First-principles data

In the lab, Mo2ZrO8 (Pmn21) shows a = 5.879, b = 7.329, c = 9.13 Å (295 K, powder X-ray diffraction, on the paper's own axes). In the lab, unstrained Mo2ZrO8 (phase not stated) shows a density of 3.9 g/cm³. We ran r²SCAN on orthorhombic Mo2ZrO8 (+1% [010] uniaxial strain) and found that its lattice parameter a is 5.889 Å, its unit-cell parameter b is 7.414 Å, its lattice parameter c is 9.176 Å, its ρ_calc is 3.408 g/cc, its mean nearest-neighbour distance is 1.782 Å and its shortest Zr–neighbor distance in the first coordination shell is 2.050 Å.

We ran r²SCAN on Ru2V [Immm] (+1.6% (100) biaxial strain) and found that its lattice parameter a is 2.674 Å, its unit-cell parameter b is 3.735 Å, its lattice parameter c is 8.258 Å, its ρ_calc is 10.19 g/cc, its mean nearest-neighbour distance is 2.667 Å and its shortest Ru–neighbor distance in the first coordination shell is 2.667 Å.

When ordered RhIn0.2Al0.8 [P4/mmm] is calculated with r²SCAN, the lattice parameter a is 2.972 Å, the lattice parameter c is 15.71 Å, the ρ_calc is 8.824 g/cc and the mean nearest-neighbour distance is 2.583 Å.

We ran r²SCAN on Pd3Pt3Ge2Si [Amm2] and found that its lattice parameter a is 3.566 Å, its unit-cell parameter b is 11.44 Å, its lattice parameter c is 6.564 Å, its ρ_calc is 13.37 g/cc and its mean nearest-neighbour distance is 2.490 Å.

When AgPdLa2Ge2 [P-6m2] is calculated with r²SCAN, the lattice parameter a is 4.420 Å, the lattice parameter c is 8.434 Å, the ρ_calc is 7.416 g/cc and the mean nearest-neighbour distance is 2.787 Å.

We ran r²SCAN on AlRh2Si2 [C2/m] and found that its lattice parameter a is 7.114 Å, its unit-cell parameter b is 4.108 Å, its lattice parameter c is 4.914 Å, its ρ_calc is 6.682 g/cc, its mean nearest-neighbour distance is 2.396 Å and its average distance d_avg from Al to the 6 nearest atoms is 2.515 Å.

When La3LuO6 [P3m1] (+2.4% uniaxial strain along [0001]) is calculated with r²SCAN, the lattice parameter a is 3.831 Å, the lattice parameter c is 12.34 Å, the ρ_calc is 7.277 g/cc, the mean nearest-neighbour distance is 2.355 Å, the shortest Lu–neighbor distance in the first coordination shell is 2.174 Å and the longest Lu–neighbour distance in the first coordination sphere is 2.252 Å.

We ran r²SCAN on MgCd4SSe4 [Imm2] and found that its lattice parameter a is 4.279 Å, its unit-cell parameter b is 4.288 Å, its lattice parameter c is 30.03 Å, its ρ_calc is 4.954 g/cc and its mean nearest-neighbour distance is 2.599 Å.

We ran r²SCAN on Zn5CdO6 [Pmm2] and found that its lattice parameter a is 3.265 Å, its unit-cell parameter b is 9.903 Å, its lattice parameter c is 4.613 Å, its ρ_calc is 5.960 g/cc and its mean nearest-neighbour distance is 1.986 Å.

In experiments on unstrained Cr3Si (Cr3Si type (A15), Pm-3n), a = 4.55 Å. In experiments on unstrained Cr3Si (Pm-3n), the density is 6.45 g/cm³. We ran r²SCAN on A15 Cr3Si (-2% (111) biaxial strain) and found that its lattice parameter a is 4.442 Å, its ρ_calc is 6.981 g/cc, its mean nearest-neighbour distance is 2.281 Å, its shortest Si–neighbor distance in the first coordination shell is 2.462 Å, its longest Si–neighbour distance in the first coordination sphere is 2.504 Å and its strain along the (111) plane normal is 1.420 %.

When Si2N2O (Cmc21) is measured, a = 8.891, b = 5.478, c = 4.83 Å (diffraction, on the paper's own axes). When unstrained Si2N2O (sinoite, Cmc21) is measured, the density is 2.84 g/cm³ (calculated density). When sinoite (Si2N2O) (+0.8% (100) biaxial strain) is calculated with r²SCAN, the lattice parameter a is 8.855 Å, the unit-cell parameter b is 5.545 Å, the lattice parameter c is 4.895 Å, the ρ_calc is 2.768 g/cc, the mean nearest-neighbour distance is 1.665 Å and the shortest Si–neighbor distance in the first coordination shell is 1.624 Å.

We ran r²SCAN on Sn2LiI5 [C2] (+1% [100] uniaxial strain) and found that its lattice parameter a is 14.29 Å, its unit-cell parameter b is 6.341 Å, its lattice parameter c is 10.04 Å, its ρ_calc is 4.519 g/cc, its mean nearest-neighbour distance is 2.993 Å and its shortest I–neighbor distance in the first coordination shell is 2.895 Å.

We ran r²SCAN on Al2SSe2 [Cc] (+2% (010) biaxial strain) and found that its lattice parameter a is 11.88 Å, its unit-cell parameter b is 6.572 Å, its lattice parameter c is 7.509 Å, its ρ_calc is 3.231 g/cc, its mean nearest-neighbour distance is 2.288 Å and its shortest Se–neighbor distance in the first coordination shell is 2.435 Å.

When InTl3K2Br6 [C2] (+1.5% (001) biaxial strain) is calculated with r²SCAN, the lattice parameter a is 8.254 Å, the unit-cell parameter b is 14.38 Å, the lattice parameter c is 7.987 Å, the ρ_calc is 4.798 g/cc, the mean nearest-neighbour distance is 3.310 Å and the shortest Br–neighbor distance in the first coordination shell is 3.295 Å.

When Al4Ga3As7 [I-4m2] is calculated with r²SCAN, the lattice parameter a is 4.014 Å, the lattice parameter c is 39.68 Å, the ρ_calc is 4.372 g/cc and the mean nearest-neighbour distance is 2.456 Å.

In the lab, unstrained Mn3N2 (tetragonal, I4/mmm) shows a = 2.974, c = 12.126 Å. When eta-Mn3N2 [I4/mmm] (+1.5% biaxial strain in the (001) plane) is calculated with r²SCAN, the lattice parameter a is 3.006 Å, the lattice parameter c is 12.01 Å, the ρ_calc is 5.900 g/cc, the mean nearest-neighbour distance is 1.988 Å, the shortest Mn–neighbor distance in the first coordination shell is 1.927 Å and the longest Mn–neighbour distance in the first coordination sphere is 2.127 Å.

We ran r²SCAN on K2GeBr4 [C2/m] and found that its lattice parameter a is 13.45 Å, its unit-cell parameter b is 4.242 Å, its lattice parameter c is 8.877 Å, its ρ_calc is 3.485 g/cc, its mean nearest-neighbour distance is 2.961 Å and its conventional unit-cell parameter β is 117.7 degrees.

When Co2TaMg [P4/mmm] (+1.6% (001) biaxial strain) is calculated with r²SCAN, the lattice parameter a is 3.088 Å, the lattice parameter c is 6.143 Å, the ρ_calc is 9.159 g/cc, the mean nearest-neighbour distance is 2.627 Å, the shortest Mg–neighbor distance in the first coordination shell is 2.764 Å and the strain along the (001) plane normal is -0.915 %.

As measured, ZrS2 (P-3m1) has a density of 3.82 g/cm³ (pycnometry). We ran r2SCAN+D3(BJ) on ZrS2 [R-3m] and found that its lattice parameter a is 3.673 Å, its lattice parameter c is 35.43 Å, its ρ_calc is 3.738 g/cc and its mean nearest-neighbour distance is 2.563 Å.

We ran r²SCAN on ZnPt3CaSr [R3m] and found that its lattice parameter a is 5.624 Å, its lattice parameter c is 12.56 Å, its ρ_calc is 11.27 g/cc, its mean nearest-neighbour distance is 2.789 Å, its shortest Sr–neighbor distance in the first coordination shell is 3.100 Å and its longest Sr–neighbour distance in the first coordination sphere is 3.409 Å.

We ran r2SCAN+rVV10 on CdPbSSe [P63mc] (at 1 GPa) and found that its lattice parameter a is 4.065 Å, its lattice parameter c is 15.36 Å, its ρ_calc is 6.505 g/cc, its mean nearest-neighbour distance is 2.641 Å and its average nearest-neighbor distance at the 4-coordinate Cd site is 2.567 Å.

When In3AlN2PAs [P1] (-3% [001] uniaxial strain) is calculated with HSE06, the lattice parameter a is 5.383 Å, the unit-cell parameter b is 5.481 Å, the lattice parameter c is 6.174 Å, the ρ_calc is 5.634 g/cc, the mean nearest-neighbour distance is 2.132 Å and the shortest In–neighbor distance in the first coordination shell is 2.180 Å.

We ran r²SCAN on ordered W0.75Mo0.25 [P4/mmm] and found that its lattice parameter a is 4.480 Å, its lattice parameter c is 3.170 Å, its ρ_calc is 16.90 g/cc and its mean nearest-neighbour distance is 2.744 Å.

When unstrained Co2YGe2 (ThCr2Si2-type tetragonal, I4/mmm) is measured, a = 3.97, c = 10.06 Å (300 K, powder x-ray diffraction). When Co2YGe2 [I4/mmm] (-1.5% (001) biaxial strain) is calculated with r²SCAN, the lattice parameter a is 3.864 Å, the lattice parameter c is 10.22 Å, the ρ_calc is 7.661 g/cc, the mean nearest-neighbour distance is 2.446 Å, the shortest Ge–neighbor distance in the first coordination shell is 2.301 Å and the longest Ge–neighbour distance in the first coordination sphere is 2.612 Å.

When CdGeAsSb [Cc] is calculated with PBEsol, the lattice parameter a is 8.705 Å, the unit-cell parameter b is 8.703 Å, the lattice parameter c is 7.244 Å, the ρ_calc is 5.693 g/cc, the mean nearest-neighbour distance is 2.546 Å and the conventional unit-cell parameter β is 125.8 degrees.

Experimentally, YPd2Sn (Fm-3m) has a = 6.716 Å (polycrystal, powder X-ray diffraction). We ran r²SCAN on YPd2Sn [Fm-3m] and found that its lattice parameter a is 6.752 Å, its ρ_calc is 9.073 g/cc, its mean nearest-neighbour distance is 2.924 Å, its shortest Pd–neighbor distance in the first coordination shell is 2.924 Å and its longest Pd–neighbour distance in the first coordination sphere is 2.924 Å.

Experiment gives SnTe (β, cubic, Fm-3m) a density of 6.445 g/cm³. We ran PBEsol on rhombohedral SnTe and found that its lattice parameter a is 4.446 Å, its lattice parameter c is 10.90 Å, its ρ_calc is 6.575 g/cc and its mean nearest-neighbour distance is 3.119 Å.

We ran r²SCAN on NbTiHfN3 [I4mm] and found that its lattice parameter a is 3.109 Å, its lattice parameter c is 13.37 Å, its ρ_calc is 9.287 g/cc, its mean nearest-neighbour distance is 2.141 Å, its shortest Ti–neighbor distance in the first coordination shell is 2.129 Å and its longest Ti–neighbour distance in the first coordination sphere is 2.354 Å.

We ran r²SCAN on ordered Hg0.2Cd0.8Se0.2Te0.8 [R3m] (+0.75% (0001) biaxial strain) and found that its lattice parameter a is 4.617 Å, its lattice parameter c is 55.67 Å, its ρ_calc is 6.007 g/cc, its mean nearest-neighbour distance is 2.791 Å, its shortest Te–neighbor distance in the first coordination shell is 2.831 Å and its longest Te–neighbour distance in the first coordination sphere is 2.845 Å.

We ran PBEsol on Cu2LaSi2 [Fmmm] and found that its lattice parameter a is 5.809 Å, its unit-cell parameter b is 5.828 Å, its lattice parameter c is 9.806 Å, its ρ_calc is 6.445 g/cc, its mean nearest-neighbour distance is 2.551 Å and its average distance d_avg from La to the 16 nearest atoms is 3.176 Å.

We ran HSE06 on SnPb2S3 [Immm] (+0.5% (010) biaxial strain) and found that its lattice parameter a is 4.205 Å, its unit-cell parameter b is 5.915 Å, its lattice parameter c is 12.62 Å, its ρ_calc is 6.658 g/cc, its mean nearest-neighbour distance is 2.945 Å and its shortest Pb–neighbor distance in the first coordination shell is 2.958 Å.

We ran r2SCAN+rVV10 on Sn2TiSe6 [C2/m] (-3% (001) biaxial strain) and found that its lattice parameter a is 13.45 Å, its unit-cell parameter b is 3.628 Å, its lattice parameter c is 9.307 Å, its ρ_calc is 5.765 g/cc, its mean nearest-neighbour distance is 2.615 Å and its shortest Sn–neighbor distance in the first coordination shell is 2.653 Å.